Within DFT-LDA, ordered Ga0.5Al0.5P in P3m1, trigonal (+3% strain along the [0001] axis, no transverse cell relaxation) is found to have a mean distance to the nearest neighbour of 2.360 Å, a shortest distance from P to its first shell of neighbours of 2.359 Å and a longest distance from P to its first shell of neighbours of 2.414 Å.

1T-PtS2 was studied in DFT-LDA (remark: without LO-TO splitting), where its highest zone-center phonon frequency equals 339 cm⁻¹. As measured, PtS2 (P-3m1) has a highest zone-centre phonon of 343 cm⁻¹ (film, Raman).